Simulation summary

## Hf3TiO8 (space group R-3m), at 12 GPa
DFT-HSE06 results
average volume per atom: 9.8 Å³/atom

## TiTaCo (space group Fmmm)
EAM (force field) results
average volume per atom: 15.6 Å³/atom

## Na2InGaTe4 (space group Amm2)
SG4 results
average volume per atom: 35.6 Å³/atom

## Ga2AlBP3Sb (space group P3m1)
DFT-PBEsol results
average volume per atom: 19.8 Å³/atom

## CaC2N2S2 (space group C2/c)
DFT-PBEsol results
average volume per atom: 16.7 Å³/atom
experiment: volume = 17.37 Å³/atom (diffraction)

## Fe2Pt5Zn (space group I4/mmm), spins alternating (110) planes
DFT-r2SCAN results
average volume per atom: 14.4 Å³/atom

## BeHgZn8Se6Te4 (space group C2)
SOGGA results
average volume per atom: 24.2 Å³/atom

## Mo4Ru5Al (space group P4/mmm)
DFT-PBEsol results
average volume per atom: 14.1 Å³/atom

## Hf2Sn3S4Se6 (space group P3m1), -0.75% biaxial strain in the (0001) plane
rev-vdW-DF2 results
average volume per atom: 24.3 Å³/atom

## Co2WAl3 (space group P-4m2)
DFT-PBEsol results
average volume per atom: 14.9 Å³/atom

## Sc3InN4 (space group Pm-3m), +2% biaxial strain in the (001) plane
PET-OMat-S (machine-learned potential) results
average volume per atom: 12.3 Å³/atom

## TiMnFePt (space group F-43m), +1.5% biaxial strain in the (001) plane
DFT-PBEsol results
average volume per atom: 13.5 Å³/atom

## Mn3Ir (space group Pm-3m)
DFT-r2SCAN results
average volume per atom: 15.1 Å³/atom

## TaB2 (space group R-3m)
PET-OMat-S (machine-learned potential) results
average volume per atom: 9.8 Å³/atom
experiment: TaB2 (P6/mmm): volume = 8.90 Å³/atom (diffraction)

## CdZn4S2Se3 (space group R3m)
Stillinger-Weber (force field) results
average volume per atom: 22.6 Å³/atom

## zinc-blende GaN (space group F-43m), -0.8% uniaxial strain along [110]
PET-OMat-S+D3(BJ) (machine-learned potential) results
average volume per atom: 11.5 Å³/atom
experiment: unstrained GaN (P63mc): volume = 11.52 Å³/atom (diffraction)

## Pt4Au3Sn (space group I4/mmm)
MACE-MPA-0 (machine-learned potential) results
average volume per atom: 17.0 Å³/atom

## C26H12F2N2O4 (space group P21/c)
r2SCAN+D3(BJ)-ATM results
average volume per atom: 10.2 Å³/atom
experiment: volume = 10.64 Å³/atom (295 K, diffraction)

## B2PAs (space group I-42d)
DFT-HSE06 results
average volume per atom: 12.5 Å³/atom

## PbO2 (space group I41/amd), +1% biaxial strain in the (100) plane
DFT-PBEsol results
average volume per atom: 16.3 Å³/atom
experiment: unstrained PbO2 (P42/mnm): volume = 13.87 Å³/atom (diffraction)

## double perovskite Sr2CuWO6
DFT-PBEsol results
average volume per atom: 12.3 Å³/atom
experiment: volume = 12.32 Å³/atom (diffraction)

## MgCdZn4Te6 (space group P3m1)
DFT-PBEsol results
average volume per atom: 29.7 Å³/atom

## Co2RhAl4 (space group R-3m)
PET-OMat-S (machine-learned potential) results
average volume per atom: 13.6 Å³/atom

## Fe6BSi2 (space group P-62m)
SOGGA results
average volume per atom: 10.3 Å³/atom

## Rb2InBiI6 (space group Fm-3m)
PET-OMat-S (machine-learned potential) results
average volume per atom: 51.6 Å³/atom

## InNi2Al (space group P4/mmm)
DFT-HSE06 results
average volume per atom: 13.4 Å³/atom

## SnS (space group P21/m), +1.5% biaxial strain in the (010) plane
DFT-PBEsol results
average volume per atom: 23.5 Å³/atom
experiment: unstrained SnS (Pnma): volume = 24.19 Å³/atom (diffraction)

## PbO (space group Pm-3m)
DFT (LDA) results
average volume per atom: 15.2 Å³/atom
experiment: PbO (P4/nmm): volume = 19.88 Å³/atom (300 K, diffraction)

## PtCu2 (space group C2/m), at 16 GPa
EAM (force field) results
average volume per atom: 11.2 Å³/atom

## Mo2Ga2C (space group P63/mmc), -0.8% uniaxial strain along [0001]
DFT-r2SCAN results
average volume per atom: 14.5 Å³/atom

## C5H4N2O3S2 (space group P-1)
HSE06+D3 results
average volume per atom: 11.2 Å³/atom
experiment: volume = 11.38 Å³/atom (293 K, diffraction)

## Al2Se3S2 (space group Cm)
DFT-r2SCAN results
average volume per atom: 23.8 Å³/atom